Calculated properties

PbSrSn2O6 (P4/mmm); SCAN; average electron effective mass: 0.26 m_0
InGa2N3 (C222); GFN1-xTB (tight binding) (remark: without LO-TO splitting); highest optical phonon frequency at Γ: 484 cm-1
Sn4Se5S3 (Cm), -1% uniaxial strain along [100]; DFT (PBE); average volume per atom: 27 A^3/atom
SbPt7 (Fm-3m); DFT (PBEsol); heat of formation: -0.1 eV per atom
PbGe2Si7 (R3m); PET-OMat-S (machine-learned potential); C44: 29.97 GPa
Sn2PtS5Se (P3m1); rev-vdW-DF2; lattice constant a: 3.675 Å; lattice parameter c: 16.82 Å; calculated density: 5.668 g/cm^3; average nearest-neighbor distance: 2.548 Å
Ca2AuN (Fm-3m), at 7.5 GPa; AM05 (remark: doubtful: the gap is so narrow that the bands may be inverted); hole effective mass (harmonic mean over directions): 0.222 m_0
3C-SiC, +2% biaxial strain in the (001) plane; non-SCC DFTB (tight binding) (remark: without LO-TO splitting); highest optical phonon frequency at Γ: 651 cm-1; vs lab value: unstrained SiC (3C (zinc blende), F-43m): highest zone-centre phonon 797.5 cm⁻¹ (292 K, FTIR reflectance)
NbReS2Se2 (P-6m2), -3% biaxial strain in the (0001) plane; PBE+D3(BJ); near-Fermi-level density of states (DOS, window half-width ≈ 0.2 eV): 0.878 states/eV per atom; total energy per atom referenced to zero strain: 24.38 meV per atom; mean biaxial stress (tension positive): -6.304 GPa
La3Fe7Si2 (P63/mmc); DFT (PBE); heat of formation: -0.2 eV per atom
MgHgS2 (R3m); DFT (PBEsol); hole effective mass (harmonic mean over directions): 0.254 m_0
Ga2AlAsSb2 (P3m1); PBE+D3(BJ) (remark: doubtful: the gap is so narrow that the bands may be inverted); hole effective mass (harmonic mean over directions): 0.077 m_0
GeC7 (P-43m), +0.5% biaxial strain in the (001) plane; PET-MAD-S 1.6+D3(BJ) (machine-learned potential); average volume per atom: 7 A^3/atom
Ga2Al4As3Sb3 (Cm); DFT (PBEsol) (remark: doubtful); hole effective mass (harmonic mean over directions): 0.132 m_0
Ti3Mo3Co7 (R3m), -1.5% biaxial strain in the (11-20) plane; r2SCAN meta-GGA; lattice constant a: 4.663 Å; lattice parameter c: 25.02 Å; calculated density: 8.812 g/cm^3; average nearest-neighbor distance: 2.437 Å; minimum first-shell coordination distance d_min of Ti: 2.531 Å; first-shell Ti bond distance (max.): 2.880 Å
SnSi2O6 (C222); rigid-ion Morse (force field); average volume per atom: 17 A^3/atom
wolframite-type ScTaO4; MACE-MPA-0 (machine-learned potential); total-energy difference E − E_P-4m2: -155.9 meV per atom
ScAlN2 (P4/mmm), -1.2% biaxial strain in the (100) plane; revPBE; total energy per atom referenced to zero strain: 4.734 meV per atom; mean biaxial stress (tension positive): -6.278 GPa
anti-CdI2-type Ti2O, +1.5% biaxial strain in the (0001) plane; DFT (PBEsol); strain perpendicular to the (0001) plane: -1.050 %
wurtzite HgTe (P63mc), started as Cmc21; DFT (PBEsol); C44: 11.34 GPa; total energy per atom referenced to the wurtzite (B4) structure: 0.00 meV per atom; Hill-averaged Poisson ratio: 0.352; isotropic aggregate V_P: 2.753 km/s; transverse acoustic velocity v_T in polycrystalline form: 1.315 km/s; elastic Debye temperature θ_D: 135.1 K; vs lab value: HgTe (F-43m): Poisson's ratio 0.35 (290 K, Hill average from single-crystal stiffnesses), longitudinal speed of sound 2.76 km/s (298 K), Debye temperature 147.5 K
K2TaNbO6 (P4/mmm), at 4 GPa; DFT (PBEsol); average volume per atom: 12 A^3/atom
VMoS2Se2 (P-6m2), +2.4% biaxial strain in the (0001) plane, other dimensions held; PBE+D3(BJ); near-Fermi-level density of states (DOS, window half-width ≈ 0.2 eV): 0.188 states/eV per atom; spin polarization near the Fermi level: -25.07 %; maximum atom-resolved spin moment: 0.886 μB; total energy per atom referenced to zero strain: 13.79 meV per atom; mean biaxial stress (tension positive): 4.992 GPa
WMo4C5 (Amm2), +1.6% biaxial strain in the (001) plane; DFT (PBEsol); near-Fermi-level density of states (DOS, window half-width ≈ 0.2 eV): 0.206 states/eV per atom; total energy per atom referenced to zero strain: 13.17 meV per atom; mean biaxial stress (tension positive): 12.77 GPa
cotunnite (PbCl2) (Pnma); PET-OMat-S (machine-learned potential); average volume per atom: 28 A^3/atom; vs lab value: volume 25.91 Å³/atom (diffraction)
Mn3SnN (R-3m), +0.5% biaxial strain in the (0001) plane; DFT (PBE); lattice constant a: 5.591 Å; lattice parameter c: 7.063 Å; calculated density: 7.751 g/cm^3; average nearest-neighbor distance: 2.157 Å; minimum first-shell coordination distance d_min of Sn: 2.796 Å; first-shell Sn bond distance (max.): 2.854 Å
BiTaS4 (P-6m2); PBE+D3(BJ); heat of formation: -0.5 eV per atom
CoCuAl (Imma); DFT (PBEsol); lattice constant a: 4.593 Å; length of lattice vector b: 4.707 Å; lattice parameter c: 6.768 Å; calculated density: 6.785 g/cm^3; average nearest-neighbor distance: 2.459 Å
GeS, sheet; DFT-LDA; average electron effective mass: 0.19 m_0
CdInAlO4 (R3m), -2% uniaxial strain along [11-20]; DFT (PBEsol) (remark: doubtful: the differences between the cells may be largely numerical noise or rounding); hole effective mass (harmonic mean over directions): 2.441 m_0
Ru2CoPd (P4/mmm); PW91 (remark: doubtful); total magnetic moment per atom: 0.4 μB/atom
Mo3S5Te, isolated sheet, +2% biaxial strain in its plane; Stillinger-Weber (force field); total energy per atom referenced to zero strain: 8.525 meV per atom; average in-plane stress σ_2D (+ tensile, − compressive): 2.189 N/m
Mo4S4Se3Te (P3m1); PBE+D3(BJ); heat of formation: -0.8 eV per atom